Crystal; Space group; System; Method; Enthalpy of formation [eV per atom]; experiment
LiAg7Cd4Si4S16; P1; -; r2SCANh; -0.68; -
ZnTi2C; P63/mmc; -; LDA; -0.58; -
Li2Pd2H; P4/mmm; -; r²SCAN; -0.39; -
HfTi5C6; C2/m; -; r²SCAN; -0.97; -
In3GaP4; P-43m; -; r²SCAN; -0.40; -
Bi2LiNa; P4/mmm; -; r²SCAN; -0.38; -
Zr2As3Se; P-4m2; spin-restricted; r²SCAN; -0.91; -
GaTi3C4; Pm-3m; -; r²SCAN; -0.31; -
Ga8Ni3Dy3; Immm; -; r²SCAN; -0.64; -
InEr7Na24Br48; P-1; -; r2SCAN+rVV10; -1.87; -
Mg4ZnSe5; Cmc21; -; r²SCAN; -1.34; -
orthorhombic NaTaO3; Pnma; -; HSE06; -2.74; formation enthalpy -1378 kJ/mol (orthorhombic perovskite, powder, 298 K, oxide melt solution calorimetry with thermochemical cycle)
PdSe2O5; C2/c; -; r2SCAN+rVV10; -0.73; -
BaMg2As2O8; R-3; -; r²SCAN; -2.35; -
RuZr6O; Pmc21; -; r²SCAN; -0.85; -
Ge23O48P; C2; -; r2SCANh; -1.77; -